compound; space group; system; functional; remark; result; observed
Si₂CGe; C2; -; rMS-RPBEl; -; calculated E_g 0.17 eV; -
Ta₃NbC₄; R3̄m; Ti_Ta defect (site 3 of 3), doped with 16.7% titanium; AM05; -; density of electronic states g(E) within roughly 0.4 eV on either side of the Fermi level 0.322 states/eV per atom; -
TiNbMoCo; Imm2; -; SCAN+rVV10; -; "density of electronic states g(E) within roughly 0.2 eV on either side of the Fermi level 1.061 states/eV per atom; average Fermi velocity 3.005 10⁵ m/s"; -
ScMnGe (101̄0); P6̄2m; 11.3-Å-thick slab; DFT (PBEsol); -; workfunction 3.50 eV; -
Ti2SiSb3; P-4m2; Cd substituting for Sb (9-fold site), 1 in 12; DFT-LDA; doubtful: the average over energy may be far from the value at the Fermi level itself, and can even change the other way; density of electronic states g(E) within roughly 0.4 eV on either side of the Fermi level 0.480 states/eV per atom; -
Zr₂CuAu₃; P4mm; -; BEEF-vdW; -; density of electronic states g(E) within roughly 0.4 eV on either side of the Fermi level 0.538 states/eV per atom; -
NbV₂C₂ (112̄0); R3̄m; 9.0-Å-thick slab; HSE06 hybrid DFT; doubtful: it includes the strain energy of another functional's geometry; surface energy 3.42 J/m²; -
In₅AlP₂As₄; P3m1; Ti_In defect (site 2 of 5), doped with 5% titanium; DFT (PBEsol); doubtful: the moment doesn't fit the electron count, so bands are partly filled on this k-mesh; "total spin moment m_s of the cell 0.778 μB; largest local magnetic moment (spin contribution) 0.545 μB"; -
Hf3Ge2; P4/mbm; Co substituting for Hf (6-fold site), 16.7% Co; optB88-vdW; -; density of electronic states g(E) within roughly 0.4 eV on either side of the Fermi level 0.642 states/eV per atom; -
Pb₂CdSeTe₂ (112̄0); P3m1; 6.6-Å-thick slab; HISS; -; E_vac − E_VBM 5.37 eV; -
Zn₇Al (100); I4/mmm; 9.7-Å-thick slab; r2SCAN+D3(BJ); -; workfunction 4.50 eV; -
Ti3PdNi2; P4/mmm; (101) surface, 10.8 Å film; vdW-DF2; -; workfunction 3.95 eV; -
La₃Pt₂CuIn₃; P31m; Sr_La defect, sublattice concentration 1/9; DFT (PBEsol); -; substitution energy 0.74 eV; -
CaCu₇O₁₂; Im3̄; Nᵢ⁰ defect, supercell of 40 atoms; HSE06 hybrid DFT; -; density of electronic states g(E) within roughly 0.4 eV on either side of the Fermi level 0.193 states/eV per atom; -
TiCl₂ (titanium(II) chloride); Fmm2; 2D sheet, thickness of 3 layers; rev-vdW-DF2; -; E_vac − E_VBM 4.45 eV; -
Fe₁₁Si₅; Pm3̄m; Ni_Fe defect (next to 3 Fe and 5 Si), sublattice concentration 1/22; DFT (PBEsol); -; "cell length a 5.511 Å; mean dopant-site bond length (CN = 8) 2.412 Å; volume change per atom 0.469 %"; -
CaV₂O₄; I4₁/amd; -; DFT (PBEsol); -; "density of electronic states g(E) within roughly 0.4 eV on either side of the Fermi level 0.757 states/eV per atom; largest local magnetic moment (spin contribution) 1.446 μB"; CaV2O4 (monoclinic distorted CaFe2O4-type, P21/c): ordered moment 1.01 μB (single crystal, for V, 6 K, single-crystal neutron diffraction)
MgZrPdZn (110); F4̄3m; 4.6-Å-thick slab; HISS; -; density of electronic states g(E) within roughly 0.2 eV on either side of the Fermi level 0.297 states/eV per atom; -
Ca3Rh8In; Cm; neutral Ca vacancy (next to 3 Ca, 1 In and 12 Rh), 36-atom cell; BEEF-vdW; -; density of electronic states g(E) within roughly 0.4 eV on either side of the Fermi level 1.065 states/eV per atom; -
CuAuSn; I4/mmm; (100) surface, 8.2 Å film; DFT (PBEsol); doubtful; density of electronic states g(E) within roughly 0.2 eV on either side of the Fermi level 0.371 states/eV per atom; -
Sr₃TiAl₂O₉; P3̄m1; V_O⁰ defect (next to 2 Al), supercell of 45 atoms; DFT (PBEsol); -; density of electronic states g(E) within roughly 0.4 eV on either side of the Fermi level 0.445 states/eV per atom; -
1T-chromium ditelluride; P3̄m1; 2D sheet, 1 layer thick; DFT-LDA; doubtful: it includes the strain energy of another functional's geometry; formation enthalpy 0.03 eV atom⁻¹; -
Ga₆N₃P₂As; Pm; V_N⁰ defect (site 3 of 3), pure-element reservoirs, 24-atom supercell; r2SCAN+D4; -; E_f 2.38 eV; -
Sr₂Pb₄TeSe₅; C2; -; GLLB-SC; -; hole effective mass (harmonic mean over directions) 0.279 m₀; -